Calculated properties

According to rMS-RPBEl, RbSc2TlSe4 in P-6m2 has a mean atomic volume of 27.9 Å³/atom.
At the r2SCAN meta-GGA level, Sc5Pt4Sn in P4/mmm shows a mean atomic volume of 18.9 Å³/atom.
According to GGA-PBEsol, SrCd5P4 in P-3m1 has a mean atomic volume of 21.9 Å³/atom.
According to MACE-MPA-0 (machine-learned potential), Mn2GeAl in P4/mmm has a mean atomic volume of 13.0 Å³/atom.
At the PET-OMAD-S (machine-learned potential) level, TaTiAl6 in Cmme (at 8 GPa) shows a mean atomic volume of 14.6 Å³/atom.
In experiments on unstrained CrSi2 (P6422), the volume is 12.02 Å³/atom (diffraction). According to GGA-PBEsol, C40 CrSi2 in P6222 (-1% uniaxial strain along [11-20]) has a mean atomic volume of 11.5 Å³/atom.
At the r2SCAN meta-GGA level, MgNi2B2 in I4/mmm shows a mean atomic volume of 9.8 Å³/atom.
When PtMn (P4/mmm) is measured, the volume is 14.66 Å³/atom (diffraction). At the GGA-PBEsol level, PtMn in P4/mmm shows a mean atomic volume of 13.9 Å³/atom.
At the rev-vdW-DF2 level, TaW2S4Se2 in P3m1 (+1.5% biaxial strain in the (0001) plane) shows a mean atomic volume of 20.3 Å³/atom.
At the GGA-PBEsol level, CaZrSiGeO7 in P1 (-1.6% biaxial strain in the (001) plane) shows a mean atomic volume of 12.7 Å³/atom.
At the GGA-PBEsol level, Ti3V2Mn3 in Immm shows a mean atomic volume of 12.8 Å³/atom.
According to rSCAN, Co2PtPdSi2 in P-4m2 has a mean atomic volume of 13.6 Å³/atom.
At the GGA-PBEsol level, Ti4RuFe3 in I4/mmm (I4/mmm order with 42% unlike pairs) shows a mean atomic volume of 12.8 Å³/atom.
According to GGA-PBEsol, CsRbV2N4 in F-43m (-1.2% biaxial strain in the (001) plane) has a mean atomic volume of 17.4 Å³/atom.
According to TM, NbFeSb in P63mc has a mean atomic volume of 16.5 Å³/atom.
Experiment gives Al (Fm-3m) a volume of 16.41 Å³/atom (diffraction). At the PET-MAD-S 1.6 (machine-learned potential) level, Al in Fm-3m shows a mean atomic volume of 15.9 Å³/atom.